{"formula": "Ba₃NSb", "sg": "Pm-3m, #221", "case": "same cell size and shape as Sr₃NSb", "xc": "DFT-r2SCAN", "remark": "without LO-TO splitting", "highest-frequency Γ mode without LO–TO splitting [cm^-1]": 147}
{"formula": "rock-salt AlN", "xc": "GW (G0W0 from PBE)", "theoretical min. direct gap [eV]": 7.157, "lab value": "AlN (F-43m): smallest direct gap 5.93 eV (film, spectroscopic ellipsometry)"}
{"formula": "Al₄Te₂SeS", "sg": "P31m, #157", "xc": "PET-MAD-S 1.6+D3(BJ) (machine-learned potential)", "formation energy [eV/atom]": -0.6}
{"formula": "zinc-blende GaAs", "sg": "F-43m", "xc": "GW (G0W0 from PBE)", "theoretical min. direct gap [eV]": 0.986, "lab value": "band gap 1.42 eV (zincblende, 298 K)"}
{"formula": "NiZnSn₂", "sg": "P-3m1, #164", "case": "under an applied pressure of 7.5 GPa", "xc": "DFT (LDA)", "theoretical VBM–CBM gap [eV]": 0.0}
{"formula": "GaAlN2", "sg": "P3m1", "case": "-1.6% biaxial strain in the (0001) plane", "xc": "DFT-r2SCAN", "a [angstrom]": 3.096, "lattice parameter c [angstrom]": 15.39, "density [g/cm³]": 4.861, "⟨dNN⟩ [angstrom]": 1.898, "shortest Al–neighbor distance in the first coordination shell [angstrom]": 1.885, "longest Al–neighbour distance in the first coordination sphere [angstrom]": 1.890}
{"formula": "Ag₂PbSbI", "sg": "P3m1, #156", "xc": "rev-vdW-DF2", "B0 [GPa]": 34}
{"formula": "PtPb3S4", "sg": "Cmmm", "xc": "SevenNet-0 (machine-learned potential)", "atomic volume [A^3/atom]": 25}
{"formula": "Ga₃B₂N₅", "sg": "I-4m2, #119", "case": "shear strain of +1.5% between the [001] and [110] directions", "xc": "DFT-r2SCAN", "theoretical min. direct gap [eV]": 3.355}
{"formula": "SnGe₃O₈", "sg": "Cmmm, #65", "case": "-2.4% strain applied along the [010] axis", "xc": "PBE+D3", "mh* (harmonic average over directions) [m_0]": 1.333}
{"formula": "ZrSi₃O₈", "sg": "C2/m, #12", "xc": "PBE0", "theoretical VBM–CBM gap [eV]": 5.6}
{"formula": "Zn2SnGeO6", "sg": "R3", "case": "+2.25% biaxial strain in the (0001) plane", "xc": "DFT-r2SCAN", "average electron effective mass [m_0]": 0.22}
{"formula": "Cu₂AgIn", "sg": "F-43m, #216", "xc": "PET-OMat-S (machine-learned potential)", "remark": "without LO-TO splitting", "highest-frequency Γ mode without LO–TO splitting [cm^-1]": 164}
{"formula": "Zn₂InAl₃O₈", "sg": "R-3m, #166", "xc": "SevenNet-0 (machine-learned potential)", "formation energy [eV/atom]": -2.3}
{"formula": "In₂PI", "sg": "P3m1, #156", "case": "under an applied pressure of 4.5 GPa", "xc": "r2SCAN+D3(BJ)", "DOS near EF (about ±0.4 eV) [states/eV per atom]": 0.203}
{"formula": "Si₄C₃Ge", "sg": "P3m1, #156", "xc": "r2SCAN+rVV10", "DOS near EF (about ±0.2 eV) [states/eV per atom]": 0.196}
{"formula": "ZrO2", "sg": "P42/nmc", "case": "-2% biaxial strain in the (001) plane", "xc": "MACE-MPA-0 (machine-learned potential)", "E_strained − E_unstrained [meV atom⁻¹]": 15.01, "mean in-plane stress σ∥ (positive = tensile) [GPa]": -10.45}
{"formula": "FeCoNi₂B₄", "sg": "Pmm2, #25", "xc": "PET-OMat-S (machine-learned potential)", "atomic volume [A^3/atom]": 8}
{"formula": "GeSSe", "sg": "P2/m", "xc": "SCAN", "remark": "doubtful: it includes the strain energy of another functional's geometry", "formation energy [eV/atom]": -0.2}
{"formula": "WSSe", "case": "sheet", "xc": "DFT-PBE", "remark": "doubtful", "IP [eV]": 5.8}
{"formula": "CoSe", "sg": "P6₃/mmc, #194", "xc": "DFT (LDA)", "remark": "doubtful", "total magnetic moment per atom [μ_B/atom]": 0.0}
{"formula": "rock-salt ScN", "case": "ε_biax = +2.4% in the (001) plane", "xc": "WC", "atomic volume [A^3/atom]": 12, "lab value": "unstrained ScN (Fm-3m): volume 11.39 Å³/atom (diffraction)"}
{"formula": "WC-type MoN", "sg": "P-6m2", "xc": "DFT-PBEsol", "DOS near EF (about ±0.2 eV) [states/eV per atom]": 0.549, "mean Fermi speed [10⁵ m/s]": 6.210}
{"formula": "Ta₂N₂PI", "sg": "Pc, #7", "xc": "PBE+D3(BJ)", "density [g/cm³]": 7.853, "⟨dNN⟩ [angstrom]": 2.256, "a [angstrom]": 8.900, "unit-cell edge length b [angstrom]": 5.173, "lattice parameter c [angstrom]": 5.238, "cell angle beta (conventional cell) [deg]": 106.1}